Compound & Symmetry & System & Functional & Remark & Result & experiment \\
\hline
BN & P$\bar{6}$m2 & +1.5% uniaxial strain along [0001] & SCAN+rVV10 & - & volume 8.9 Å^3/atom & unstrained BN (F-43m): volume 5.91 Å³/atom (diffraction) \\
YCo2Ag & P4/mmm & - & MACE-MPA-0 (machine-learned potential) & - & ΔH$_f$ 0.16 eV/atom & - \\
Sn2SeTe & Pmm2 & - & SCAN & - & volume 30.2 Å^3/atom & - \\
Sr$_2$ZrTiO$_6$ & Pm & - & DFT-r2SCAN & - & mean separation ⟨d⟩ between titanium and its 5 closest neighbors 1.934 Å; mean separation ⟨d⟩ between zirconium and its 5 closest neighbors 2.044 Å & - \\
AgCuAl$_4$ & P4/mcc & on the lattice of IrCuAl4 & DFT-PBEsol & - & density of states within about 0.4 eV of the Fermi energy 0.352 states/eV per atom & - \\
rutile WO2 & P42/mnm & +1% biaxial strain in the (100) plane, other dimensions held & revTPSS & - & density of states within about 0.2 eV of the Fermi energy 0.259 states/eV per atom & - \\
Ir$_4$Ni & R$\bar{3}$m & - & PET-OMat-S (machine-learned potential) & - & volume 13.9 Å^3/atom & - \\
Na$_2$SnF$_6$ & P$\bar{3}$1m & - & r2SCAN+D3(BJ)-ATM & - & volume 13.3 Å^3/atom & - \\
LaNi$_2$Mg & R$\bar{3}$m & on the lattice of LaNi2In & vdW-DF-C09 & - & density of states within about 0.2 eV of the Fermi energy 0.645 states/eV per atom; average Fermi velocity 3.447 10⁵ m/s & - \\
CdAlSbSe & R3m & - & revTPSS & - & calculated direct band gap 0.642 eV & - \\
CrB-type YCo & Cmcm & - & SevenNet-l3i5 (machine-learned potential) & - & lowest q = 0 optical phonon frequency ν$_{opt}$ (minus sign if imaginary) 85.71 cm⁻¹ & - \\
IrPd$_3$In$_4$ & P4/mmm & - & DFT-PBEsol & - & calculated energy gap 0.00 eV & - \\
SrCaZn$_2$Cl$_8$ & I$\bar{4}$ & - & DFT-HSE06 & - & ΔH$_f$ -1.95 eV/atom & - \\
Ga3Al4P3As4 & R3m & - & DFT-PBEsol & - & calculated direct band gap 1.123 eV & - \\
NaPt$_2$Se$_3$ & R$\bar{3}$m & - & DFT-PBEsol & doubtful: two programs disagree under PBEsol & direction-averaged lattice contribution to the thermal conductivity at 300 K 2.755 W/mK; orientation-averaged phonon thermal conductivity at 300 K for isotopically pure material 2.808 W/mK & - \\
ZnLa$_2$ & C2/c & - & AM05 & - & density of states within about 0.2 eV of the Fermi energy 1.214 states/eV per atom & - \\
MgZnGeO4 & Cmc21 & - & DFT-PBEsol & - & static dielectric constant κ 19.6 & - \\
Ca2Au3Ga & Pmm2 & - & DFT-r2SCAN & - & lowest q = 0 optical phonon frequency ν$_{opt}$ (minus sign if imaginary) 47.21 cm⁻¹ & - \\
CuGaSeS & I2$_1$2$_1$2$_1$ & - & PBE0+SOC & - & calculated energy gap 2.41 eV & CuGaSeS (I-42d): optical gap 1.92 eV (absorption) \\
TiWC & I4$_1$md & - & optB86b-vdW & - & volume 12.5 Å^3/atom & - \\
In2Ga4AsP3Sb2 & C2 & on the lattice of In2Al4AsP3Sb2 & DFT-r2SCAN & - & lowest q = 0 optical phonon frequency ν$_{opt}$ (minus sign if imaginary) 49.53 cm⁻¹ & - \\
LaAgIn$_5$ & P4/mmm & - & DFT-HSE06 & - & density of states within about 0.4 eV of the Fermi energy 0.353 states/eV per atom; modulus of rigidity (Hill average) 22.45 GPa; aggregate Young's modulus Y (VRH) 59.06 GPa; C$_{11}$ 92.94 GPa; C$_{12}$ 22.66 GPa; C$_{13}$ 40.05 GPa & - \\
Ga$_3$AlPAs$_3$ & Pmm2 & -0.75% uniaxial strain along [010] & DFT-PBEsol & - & lowest q = 0 optical phonon frequency ν$_{opt}$ (minus sign if imaginary) 66.65 cm⁻¹ & - \\
TiMoCu & P4/nmm & - & DFT-PBEsol & - & basal-plane resistivity scaling figure of merit (ρ$_{0λ}$) 9.794 10⁻¹⁶ Ω m²; ρλ along the c-axis 14.78 10⁻¹⁶ Ω m²; ν$_{VRH}$ 0.297; speed of sound (longitudinal, polycrystalline) 6.153 km s⁻¹; shear sound speed (polycrystalline) 3.305 km s⁻¹; θ$_D$ from elastic constants 453.9 K & - \\
CaTiPd$_2$ & P4/mmm & on the lattice of CaTiNi2 & DFT-r2SCAN & doubtful & average Fermi velocity 3.276 10⁵ m/s & - \\
Au$_4$BC & P4/mmm & - & DFT-HSE06 & - & density of states within about 0.2 eV of the Fermi energy 0.429 states/eV per atom & - \\
Ba$_3$InO & Pm$\bar{3}$m & +2% biaxial strain in the (001) plane & SevenNet-l3i5 (machine-learned potential) & - & strain-induced change in total energy 3.848 meV per atom; direction-averaged in-plane stress σ$_{ip}$ (positive for tension) 0.862 GPa & - \\
2H-CuGaO$_2$ & P6$_3$/mmc & - & DFT (LDA) & - & volume 10.8 Å^3/atom & CuGaO2 (R-3m): volume 11.32 Å³/atom (diffraction) \\
MgHgBeS$_3$ & Imm2 & -4.5% biaxial strain in the (001) plane & DFT-HSE06 & - & calculated direct band gap 2.498 eV; strain-induced change in total energy 22.75 meV per atom; direction-averaged in-plane stress σ$_{ip}$ (positive for tension) -4.160 GPa & - \\
Cu3PSe4 & P-43m & - & TM & - & ΔH$_f$ -0.01 eV/atom & - \\
Cd3Zn2Se3STe & Cm & - & r2SCAN+SOC & doubtful: it includes the strain energy of another functional's geometry & ΔH$_f$ -0.74 eV/atom & - \\
MgCuP & P4/nmm & - & r2SCANh & - & volume 14.9 Å^3/atom & - \\